## Mn3Co6Ga2Si (I4/mmm)
MACE-MPA-0 (machine-learned potential) results
softest optical mode frequency at q = 0 (negative if unstable): 139.1 cm^-1

## MgAgAs-type HfNiSn
MS2 results
softest optical mode frequency at q = 0 (negative if unstable): 176.0 cm^-1

## Y2Ni2SiTe (R3m)
PET-OMat-S (machine-learned potential) results
softest optical mode frequency at q = 0 (negative if unstable): 99.12 cm^-1

## K2CaC2O6 (R-3m), -1% biaxial strain in the (0001) plane
DFT (PBE) results
softest optical mode frequency at q = 0 (negative if unstable): 56.60 cm^-1
one-third of the trace of the high-frequency dielectric tensor: 2.523
static refractive index n(0) averaged over directions: 1.589
birefringence (ne − no): -0.173
observed: unstrained K2CaC2O6 (R-3m): refractive index 1.605 (at 589 nm, in the basal plane)

## La2MnVO6 (R-3)
PET-OMat-S (machine-learned potential) results
softest optical mode frequency at q = 0 (negative if unstable): 42.79 cm^-1

## Li2CoCl4 (Cmmm), +1.6% uniaxial strain along [100], other dimensions held
PET-OMat-S (machine-learned potential) results
softest optical mode frequency at q = 0 (negative if unstable): 96.14 cm^-1

## PbSi7C8 (P3m1)
SevenNet-0 (machine-learned potential) results
softest optical mode frequency at q = 0 (negative if unstable): 57.63 cm^-1

## orthorhombic perovskite BaZrS3, (100) plane strained biaxially by +2%
DFT (PBEsol) results
softest optical mode frequency at q = 0 (negative if unstable): 46.20 cm^-1

## trigonal Te (P3121), -3% biaxial strain in the (0001) plane
PBEsol+D3 results
softest optical mode frequency at q = 0 (negative if unstable): 57.83 cm^-1

## L12 CuNi3, at 8 GPa
EAM (force field) results
softest optical mode frequency at q = 0 (negative if unstable): 218.4 cm^-1

## MgZnNF (P-6m2)
PBE+D3 results
softest optical mode frequency at q = 0 (negative if unstable): 136.1 cm^-1

## gray selenium (Se), uniaxial ε_[11-20] = +3%, ε⊥ = 0
PBE+D3(BJ) results
softest optical mode frequency at q = 0 (negative if unstable): 119.2 cm^-1